[PBE+D3(BJ)] 2H-gallium(II) sulfide, 2D sheet, 3 monolayers: calculated band gap = 1.88 eV [measured: GaS (beta-GaS, hexagonal layered, P63/mmc): band gap = 2.44 eV (few layers, 10.3 nm, spectroscopic imaging ellipsometry)]
[DFT (LDA)] Ir2CoSi6 in #71: density of states within about 0.4 eV of the Fermi level = 0.369 states/eV per atom